Simulation summary

| formula | space group | system | functional | remark | result | measured |
|---|---|---|---|---|---|---|
| Lu2In3N5(0 0 1) surface | Immm | thickness t = 8.3 Å | optB88-vdW | doubtful: it includes the strain energy of another functional's geometry | surface energy 1.94 J/m² | - |
| Ge4Si3C | P3m1 | - | r2SCAN | - | volume 18.9 Å³ per atom | - |
| Pt3SSe5 | P3m1 | neutral antisite Pt on the S sublattice, relative to the pure elements, supercell of 36 atoms | PBE+D3(BJ) | - | formation energy 1.00 eV | - |
| Pb2SeTe(0 0 1) surface | P-1 | thickness t = 21.8 Å | r2SCAN | - | calculated band gap 0.78 eV | bulk PbSe0.5Te0.5 (alloy, Fm-3m): band gap = 0.3 eV (300 K, optical gap) |
| TiWO4 | I-4m2 | - | AM05 | - | calculated band gap 0.00 eV | - |
| MgO | - | (110)-oriented slab, ~8 Å thick | r2SCAN | - | ionization energy 5.69 eV | - |
| InGa3Al2As2N4 | Cm | - | WC | - | density of states within about 0.4 eV of the Fermi level 0.126 states/eV per atom; energy of mixing from InGa3Al2N6 and InGa3Al2As6 in the Cm structure 232.8 meV/atom | - |
| HfSnO4(0 1 0) surface | Cmmm | thickness t = 13.6 Å | LAK | - | electron affinity 5.21 eV | - |
| Ni6PGaSn | P-6 | - | PBE | - | volume 12.6 Å³ per atom | - |
| Sn4Pt4S8Te7Se | P3m1 | - | PET-MAD-S 1.6 (machine-learned potential) | doubtful: it includes the strain energy of another functional's geometry | formation energy -0.29 eV per atom | - |
| ZrTiSi2 | Pmn21 | (110) surface, 9.7 Å film | LDA | - | work function 4.14 eV | - |
| rhombohedral WS2 | - | free-standing 2D crystal, 2L | LDA | doubtful | electron affinity 3.93 eV | - |
| LaI3 | R-3 | free-standing 2D crystal, 2L | PBE+D4 | - | calculated smallest direct gap 3.130 eV | - |
| AgCu5Sn2 | Pmm2 | - | r2SCAN | - | lattice constant a 4.320 Å; lattice constant b 5.751 Å; lattice constant c 4.801 Å | - |
| Ga6AsP2Sb3 | P31m | - | PET-OMat-S (machine-learned potential) | - | longitudinal speed of sound in a polycrystal 4.400 km/s; transverse speed of sound in a polycrystal 2.523 km/s; elastic Debye temperature 282.2 K | - |
| Ga4Al2As3P3 | P1 | - | r2SCAN | doubtful | electron effective mass 0.20 electron masses | - |
| HgZnTe2 | R3m | Ga incorporated on the Zn sublattice, site fraction 1/7 | PBEsol+D3 | doubtful: it includes the strain energy of another functional's geometry | substitution energy 0.77 eV | - |
| Zr6CuBi2 | P-62m | - | optB86b-vdW | - | density of states within about 0.4 eV of the Fermi level 0.823 states/eV per atom | - |
| Mo2S2SeTe | P3m1 | neutral Se vacancy, 24-atom cell, from the pure elements | PBE+D3(BJ) | - | formation energy 2.96 eV | - |
| NaLuO2(0 0 1) surface | I41/amd | thickness t = 10.1 Å | PBE0@PBE | - | calculated smallest direct gap 5.176 eV | - |
| zinc-blende GaAs(1 1 0) surface | F-43m | thickness t = 8.2 Å | WC | - | ionization energy 4.93 eV | ionisation energy = 5.4 eV (single crystal, (110) face, cleaved surface, photoelectric yield spectra) |
| BN | Fmm2 | - | LDA | - | volume 8.6 Å³ per atom | BN (F-43m): volume = 5.91 Å³/atom (diffraction) |
| L12 TaIr3(1 1 1) surface | - | thickness t = 6.8 Å | optB88-vdW | - | work function 4.95 eV | - |
| Ge7Si3 | Imm2 | - | r2SCAN+rVV10 | doubtful: it includes the strain energy of another functional's geometry | formation energy 0.01 eV per atom | - |
| LiF | Fm-3m | S substituting for F, 1 in 16 | PBE | - | calculated widest gap near the Fermi level 6.269 eV; calculated gap between filled and empty levels 0.000 eV | undoped LiF (Fm-3m): band gap = 14.2 eV (bulk) |
| Ta3Ge4Si2 | C222 | - | PET-OMAD-S (machine-learned potential) | - | bulk modulus 167 GPa | - |
| Li2PtGa | F-43m | (110) surface, 6.3 Å film | PBE | - | work function 3.68 eV | - |
| K4SeS | P4/mmm | - | PET-OMat-S+D3(BJ) (machine-learned potential) | - | elastic Debye temperature 201.4 K | - |
| MgIr2Si(1 1 0) surface | Fm-3m | thickness t = 8.4 Å | LDA | - | work function 4.76 eV | - |
| In3GaP4 | Amm2 | Sn incorporated on the Ga sublattice, -0.75% biaxial strain in the (001) plane, 1/4 doping | LDA | doubtful: it includes the strain energy of another functional's geometry | substitution energy 1.28 eV | - |
| BaLaAlO4 | I4mm | neutral O vacancy (site 1 of 3), 35-atom cell, from the pure elements | PBE | doubtful: it includes the strain energy of another functional's geometry | formation energy 6.37 eV | - |
| WMo3(0 1 0) surface | Cmmm | thickness t = 6.7 Å | LDA | - | work function 5.00 eV | - |